## rhombohedral Co3Ni2Cu2 (space group R3m, No. 160), under an applied pressure of 3 GPa
r2SCAN results
ΔV/V: -1.478 %

## tetragonal Sr2Ca2Bi2Se (space group I4/mmm, No. 139)
WC results
atomic volume: 34.7 Å³/atom

## VCl3 (vanadium trichloride), free-standing 2D crystal
r²SCAN+rVV10 results
largest local magnetic moment (spin contribution): 1.857 μB

## cubic Y4C3 (space group I-43d, No. 220), under an applied pressure of 1.5 GPa
r2SCAN results
photon energy at which the absorption coefficient reaches 10 μm⁻¹: 1.652 eV
reflectance R at λ = 589 nm: 44.57 %
optical constant n at 589 nm: 4.515
imaginary part of the refractive index at 589 nm: 1.471
optical constant n at 193 nm: 1.967
imaginary part of the refractive index at 193 nm: 1.626

## monoclinic BePbPSb (space group Cc, No. 9)
HSE06 results
E_f: 0.01 eV/atom

## hexagonal Ba3As2N (space group P-62m, No. 189)
r2SCAN results
atomic volume: 30.7 Å³/atom

## orthorhombic PbFBr (space group Cmcm, No. 63), initial space group P21/m
WC results
remark: doubtful: it includes the strain energy of another functional's geometry
E_f: -1.65 eV/atom

## rhombohedral ScCuSe2 (space group R-3m, No. 166)
vdW-DF-cx results
Hill shear modulus: 10.83 GPa
Young's modulus E in the Hill approximation: 30.51 GPa
elastic stiffness coefficient c11: 71.29 GPa
elastic stiffness coefficient c12: 26.51 GPa
elastic stiffness coefficient c13: 43.37 GPa

## hexagonal AlCu7 (space group P-6m2, No. 187)
PBEsol results
density of states N(E) averaged over approximately E_F ± 0.2 eV: 0.258 states/eV per atom

## cubic MoO2 (molybdenum(IV) oxide) (space group Pa-3, No. 205)
LAK results
remark: doubtful: it includes the strain energy of another functional's geometry
E_f: -2.09 eV/atom
lab value: MoO2 (P21/c): formation enthalpy -587.9 kJ/mol (298 K, Kubaschewski thermochemical tables)

## tetragonal CoPt6In (space group P4/mmm, No. 123)
BEEF-vdW results
remark: not the ground state
magnetic moment: 0.43 μB/atom

## ScPt2Cu (space group P4/mmm)
r2SCAN results
density of states N(E) averaged over approximately E_F ± 0.2 eV: 0.166 states/eV per atom
⟨v_F⟩: 5.731 10⁵ m/s

## monoclinic ordered Mg0.4Cd0.4Zn0.2Te (space group Cm, No. 8)
MACE-MPA-0 (machine-learned potential) results
Hill shear modulus: 13.54 GPa
Young's modulus E in the Hill approximation: 36.08 GPa
ν (Hill average): 0.332
longitudinal sound velocity v_l (polycrystalline): 3.382 km s⁻¹
aggregate shear-wave velocity V_S: 1.695 km s⁻¹
θ_D^el: 174.0 K

## orthorhombic TiNbMoCo (space group Imm2, No. 44)
PBEsol results
bulk modulus B_0: 202 GPa

## C2H6Zn (space group P21/c)
r²SCAN+D3(BJ) results
remark: doubtful
hole eff. mass (directional harmonic avg.): 2.448 m_0

## rhombohedral Ru2RhNi2Co5 (space group R-3m, No. 166)
SevenNet-l3i5 (machine-learned potential) results
E_f: 0.13 eV/atom

## MnAl (space group Pm-3m), +0.8% biaxial strain in the (001) plane
PBEsol+SOC results
density of states N(E) averaged over approximately E_F ± 0.2 eV: 1.025 states/eV per atom
largest local magnetic moment (spin contribution): 1.844 μB
maximum absolute site-resolved orbital moment m_orb: 0.035 μB
lab value: unstrained MnAl (τ, P4/mmm): ordered moment 1.94 μB (for Mn)

## monoclinic RbInAs (space group C2/m, No. 12)
r2SCAN results
CBM effective mass: 0.21 m_0

## cubic Co2AlGe (space group Fm-3m, No. 225)
PBEsol results
elastic stiffness coefficient c12: 154.4 GPa
elastic stiffness coefficient c44: 109.6 GPa
largest local magnetic moment (spin contribution): 0.603 μB
ν (Hill average): 0.304
longitudinal sound velocity v_l (polycrystalline): 6.340 km s⁻¹
aggregate shear-wave velocity V_S: 3.365 km s⁻¹

## tetragonal ScAu4As2 (space group P42/mnm, No. 136)
HSE06 results
remark: doubtful: it includes the strain energy of another functional's geometry
E_f: -0.18 eV/atom

## La2In2SeS5 (space group Cm)
rev-vdW-DF2 results
hole eff. mass (directional harmonic avg.): 0.766 m_0

## orthorhombic ZrTaReMoS8 (space group Pmm2, No. 25)
PBEsol+DMFT results
largest paramagnetic-state d-shell local moment at long times: 0.145 μB
largest instantaneous d-shell magnetic moment: 1.752 μB
effective mass enhancement: 1.040

## Sr2YO3 (space group P-3m1), P-3m1 order with 33% unlike pairs
HISS+SOC results
density of states N(E) averaged over approximately E_F ± 0.4 eV: 0.203 states/eV per atom

## orthorhombic SrAg2Pt (space group Cmcm, No. 63)
PET-OMat-S (machine-learned potential) results
bulk modulus B_0: 57 GPa